Within PBEsol, ordered In0.5Ga0.5YN2 [R3m, #160] is found to have a formation energy of -0.80 eV per atom. MgAl2Te4 [R-3m] was studied in LDA (remark: doubtful: it includes the strain energy of another functional's geometry), where its formation energy equals -0.51 eV per atom. Within r²SCAN, C4SiTa2Ti [P3m1, #156] is found to have a formation energy of -0.17 eV per atom. Within HSE06, GaP4Sb3 [Pm, #6] (remark: doubtful: it includes the strain energy of another functional's geometry) is found to have a formation energy of 0.14 eV per atom. Within PBEsol, AgGaZr [C2/m, #12] is found to have a formation energy of -0.37 eV per atom. Within vdW-DF, CaGeO8Sr5 [Immm, #71] (remark: doubtful: it includes the strain energy of another functional's geometry) is found to have a formation energy of -2.88 eV per atom. antifluorite CMg2 was studied in HSE06, where its formation energy equals 0.21 eV per atom. Within PET-OMat-S (machine-learned potential), CuNiW2 [P4/mmm, #123] is found to have a formation energy of 0.24 eV per atom. Within PBEsol, AsCa2ClMg2S2 [Imm2, #44] is found to have a formation energy of -1.56 eV per atom. Within RPA@PBEsol, FMnS [P3m1, #156] (remark: not the ground state; doubtful: it includes the strain energy of another functional's geometry) is found to have a formation energy of -1.45 eV per atom. CaI6RbSb [P312, #149] was studied in PET-OMAD-S (machine-learned potential), where its formation energy equals -1.17 eV per atom. CdIrSr2 [Cm, #8] was studied in vdW-DF3-opt2, where its formation energy equals -0.16 eV per atom. Within PET-OMAD-S (machine-learned potential), Al5TaTi2 [Pmmm, #47] is found to have a formation energy of -0.37 eV per atom. Within optB86b-vdW, CrZn3Zr2 [R-3m, #166] (remark: doubtful: it includes the strain energy of another functional's geometry) is found to have a formation energy of -0.14 eV per atom. Within mBEEF, Ge4Ru3W [R3, #146] is found to have a formation energy of -0.21 eV per atom. BrF3PdTl2 [Amm2, #38] was studied in AM05, where its formation energy equals -1.25 eV per atom. Within WC, Ti2Si [P63/mmc] (remark: doubtful: it includes the strain energy of another functional's geometry) is found to have a formation energy of -0.68 eV per atom. Within PET-OMAD-S (machine-learned potential), CaMgIn [P4/nmm] is found to have a formation energy of -0.35 eV per atom. Within vdW-DF2, GaAl3As4 [Pmm2] is found to have a formation energy of -0.57 eV per atom. Within WC, ordered Si0.5Ge0.375Sn0.125 [Cm, #8] (remark: doubtful: it includes the strain energy of another functional's geometry) is found to have a formation energy of 0.15 eV per atom. In3Lu6N2P [C2/m, #12] was studied in r²SCAN, where its formation energy equals -1.16 eV per atom. B6Ge [R-3m, #166] was studied in rev-vdW-DF2, where its formation energy equals 0.07 eV per atom. LaN2Ti [P4/mmm, #123] was studied in PBEsol, where its formation energy equals -1.41 eV per atom. Within LDA, ordered TaSe0.75S1.25 [Cm, #8] (remark: doubtful: it includes the strain energy of another functional's geometry) is found to have a formation energy of -1.02 eV per atom. Within r²SCAN, CuLaPt2Zn2 [Cccm, #66] is found to have a formation energy of -0.72 eV per atom. Within r²SCAN, Li2SrPbSb2 [P-3m1] is found to have a formation energy of -0.77 eV per atom. ordered In0.6Al0.4P0.4As0.6 [Imm2, #44] was studied in PBEsol, where its formation energy equals -0.29 eV per atom. CHf2N2W2 [Imm2, #44] was studied in r²SCAN, where its formation energy equals -0.73 eV per atom. Cu3Pt2Sr [P6/mmm, #191] was studied in BEEF-vdW, where its formation energy equals -0.37 eV per atom. Within HSE06, Ag2MgSe4Sn [I-42m, #121] is found to have a formation energy of -0.60 eV per atom. Lu4O [Pm-3m, #221] was studied in r2SCAN+rVV10, where its formation energy equals -1.16 eV per atom. Within rev-vdW-DF2, BiSI [C2/m] is found to have a formation energy of -0.65 eV per atom. Measurements on BiSI (Pnma) find a formation enthalpy of -121.7 kJ/mol, or -0.4204 eV/atom (powder, 298 K, EMF of concentration cells).